Calculated properties

Within revPBE, Ta8C5 (space group R-3m, no. 166) is found to have an atomic volume of 13.4 Å³/atom. Within MACE-MPA-0 (machine-learned potential), TaV3C4 (space group P-6m2, no. 187) is found to have an elastic stiffness c44 of 97.19 GPa. Within PET-OMAD-S (machine-learned potential), alpha-gallium (biaxially strained by -4.5% in the (001) plane) is found to have a minimum optical phonon frequency ω_min at the Γ point (imaginary modes negative) of 76.57 1/cm. Within rev-vdW-DF2, Re2S3Te (space group Pmn21, no. 31) is found to have a N(E) within ~0.4 eV of EF of 0.788 states/eV per atom. Within DFT-PBE, a sheet of Bi3SbTe6 (-1.2% biaxial strain in its plane) is found to have an electron affinity of 4.10 eV. Within B3LYP, CaCd2As2 (space group P-3m1, no. 164) is found to have a computed band-gap energy of 1.52 eV. Within EAM (force field), Co3Cu (space group C2/m, no. 12) is found to have an isotropic shear modulus μ (Hill approximation) of 62.05 GPa, a Young's modulus (Voigt–Reuss–Hill average) of 165.5 GPa, a Poisson's ratio (Hill) of 0.334, an aggregate compressional wave velocity VP of 5.303 km s⁻¹, a S-wave velocity of the polycrystalline material of 2.651 km s⁻¹ and a θD^el of 394.5 K. Within DFT-PBE, Eu2CrMnSb4 (space group Imm2, no. 44) (lattice parameters set to Eu2CrMnBi4 values) (remark: doubtful) is found to have a N(E) within ~0.2 eV of EF of 1.087 states/eV per atom and a near-EF spin polarization of 86.25 %. Within EAM (force field), titanium aluminide (space group P-6m2, no. 187) (biaxially strained by +2% in the (0001) plane) is found to have a total energy per atom referenced to zero strain of 7.572 meV atom⁻¹ and an average in-plane stress (tensile positive) of 3.504 GPa. Within HSE06@PBE, beta-GaAlO3 is found to have a computed band-gap energy of 4.76 eV. Measurements on GaAlO3 (alloy, R-3c) find a band gap of 6.45 eV (film, XPS energy-loss onset). Within DFT-PBE, In2Ga5AlN8 (space group Cm, no. 8) is found to have a hole effective mass mh* harmonically averaged over directions of 0.396 m_e. IrNi3Si4 (space group Cc) was studied in DFT-r2SCAN, where its cell length a equals 6.526 Å, its unit-cell parameter b equals 10.59 Å, its c-axis length equals 6.678 Å, its mass density equals 7.923 g/cm3, its mean nearest-neighbour distance equals 2.300 Å and its lattice parameter β (conventional cell) equals 119.2 degrees. Ba2MgCl4I2 (space group I4/mmm, no. 139) was studied in MACE-MPA-0 (machine-learned potential) (remark: without LO-TO splitting), where its highest phonon wavenumber at q = 0 (without LO–TO splitting) equals 332 1/cm. Within DFT-PBEsol, Fe2CoPtB4 (space group Pm, no. 6) is found to have a mass density of 10.15 g/cm3, a mean nearest-neighbour distance of 1.967 Å, a cell length a of 3.994 Å, a unit-cell parameter b of 3.103 Å, a c-axis length of 5.400 Å and a lattice parameter β (conventional cell) of 92.24 degrees. magnesium germanium nitride (space group P3m1, no. 156) (biaxially strained by +0.8% in the (0001) plane) was studied in PBE+D3 (remark: doubtful: the gap is so narrow that the bands may be crossed or inverted), where its computed band-gap energy equals 0.11 eV. When MgGeN2 (Pna21) is measured, the band gap is 4.28 eV (film, optical transmittance). Sn5Ge (space group F222) (-3% biaxial strain in the (001) plane) was studied in DFT-PBEsol, where its atomic volume equals 24.6 Å³/atom. Within vdW-DF-cx, skutterudite iridium triantimonide ([111] axis strained uniaxially by -0.8%) is found to have a computed band-gap energy of 0.15 eV. Within DFT (LDA), Cs4ZrGeCl12 (space group R-3m) (remark: doubtful: it includes the strain energy of another functional's geometry) is found to have an E_f of -1.94 eV atom⁻¹. TiSiC2 (space group R3m, no. 160) was studied in revTPSS, where its computed lowest direct bandgap equals 1.359 eV. Within DFT-PBEsol, In3GaBi4 (space group Pmm2, no. 25) is found to have a distance from Bi to its farthest first-shell neighbor of 3.850 Å. LaAu2AlO4 (space group C2/m, no. 12) (at 10 GPa) was studied in DFT-PBEsol, where its computed band-gap energy equals 0.90 eV. MgZnO2 (space group Pm, no. 6) (biaxially strained by +1% in the (010) plane) was studied in rigid-ion Morse (force field), where its total energy per atom referenced to zero strain equals 1.040 meV atom⁻¹ and its average in-plane stress (tensile positive) equals 1.445 GPa. Within DFT-PBEsol, Sr2NbSnO6 (space group P4/mmm, no. 123) (at 12 GPa) is found to have a cell length a of 5.616 Å, a c-axis length of 3.957 Å, a mass density of 6.423 g/cm3 and a mean nearest-neighbour distance of 2.145 Å. GeSiCSn (space group Pmm2, no. 25) was studied in DFT-r2SCAN, where its E_f equals 0.45 eV atom⁻¹. GaBPSb (space group P3m1, no. 156) was studied in GW (G0W0 from PBE), where its computed lowest direct bandgap equals 1.548 eV. Within DFT-PBE, perovskite barium stannate (biaxially strained by -1.2% in the (110) plane) is found to have a mass density of 7.059 g/cm3, a mean nearest-neighbour distance of 2.241 Å, a d_min(Sn–first shell) of 2.062 Å, a distance from Sn to its farthest first-shell neighbor of 2.082 Å and a relative change in the (110) interplanar spacing of 0.717 %. In the lab, unstrained BaSnO3 (cubic, Pm-3m) shows a density of 7.24 g/cm³ (298 K). SnGeSi2O8 (space group Imm2) (+1.5% uniaxial strain along [010]) was studied in HSE06@PBE, where its computed lowest direct bandgap equals 4.591 eV. Within DFT-PBEsol, K3ZnH5 (space group I4/mcm, no. 140) (biaxially strained by -1.5% in the (001) plane) is found to have a relative change in the (001) interplanar spacing of 0.960 %. Within GFN1-xTB (tight binding), AlB3N4 (space group Imm2) (at 1.5 GPa) is found to have a conduction-band effective mass of 1.28 m_e. TaSbO5 (space group P2/m) was studied in DFT-r2SCAN, where its mass density equals 7.431 g/cm3, its mean nearest-neighbour distance equals 1.940 Å, its cell length a equals 6.250 Å, its unit-cell parameter b equals 3.772 Å, its c-axis length equals 7.265 Å and its lattice parameter β (conventional cell) equals 93.06 degrees. hexagonal vanadium disilicide was studied in DFT-PBE, where its atomic volume equals 12.9 Å³/atom. As measured, it has a volume of 12.82 Å³/atom (diffraction). HgZn3S2Te2 (space group P3m1, no. 156) was studied in DFT-PBEsol, where its atomic volume equals 25.1 Å³/atom.